{"compound": "MnPtNi4", "space_group": "Cmmm", "system": "+1.5% [100] uniaxial strain", "method": "SevenNet-l3i5 (machine-learned potential)", "remark": "without LO-TO splitting", "highest optical phonon frequency at Γ [cm⁻¹]": 241}
{"compound": "orthorhombic-I HfO2", "space_group": "Pbca", "method": "HSE06", "remark": "doubtful: it includes the strain energy of another functional's geometry", "heat of formation [eV/atom]": -3.6, "lab value": "HfO2 (phase not stated): formation enthalpy = -271 kcal/mol (298 K)"}
{"compound": "CuNbO3", "space_group": "C2/m", "system": "(001) biaxial strain, ε = +2%", "method": "GGA-PBEsol", "calculated Eg (direct) [eV]": 1.063, "lab value": "unstrained CuNbO3 (C2/m): smallest direct gap = 2.09 eV (powder, diffuse reflectance)"}
{"compound": "Ti4ZnCoN2", "space_group": "Amm2", "system": "(010) biaxial strain, ε = -1.2%", "method": "HSE06", "calculated band gap Eg [eV]": 0.0}
{"compound": "Sc3Co2Ga", "space_group": "P4/mmm", "system": "-2.4% [001] uniaxial strain", "method": "PET-OMat-S (machine-learned potential)", "remark": "without LO-TO splitting", "highest optical phonon frequency at Γ [cm⁻¹]": 299}
{"compound": "TiS", "space_group": "Pnma", "system": "using the TiSe cell parameters", "method": "TPSS", "near-Fermi-level density of states (DOS, window half-width ≈ 0.4 eV) [states/eV per atom]": 0.632}
{"compound": "Hf2AgCu", "space_group": "P4mm", "method": "r²SCAN", "near-Fermi-level density of states (DOS, window half-width ≈ 0.2 eV) [states/eV per atom]": 0.529, "average band velocity magnitude at EF [10⁵ m/s]": 4.708}
{"compound": "Pd2Sn3", "space_group": "P-3m1", "method": "MACE-MPA-0 (machine-learned potential)", "elastic constant C44 [GPa]": 18.64, "polycrystalline Poisson's ratio ν (Hill average)": 0.414, "longitudinal sound velocity vl (polycrystalline) [km s⁻¹]": 3.257, "shear sound speed (polycrystalline) [km s⁻¹]": 1.246, "θD from elastic constants [K]": 150.2}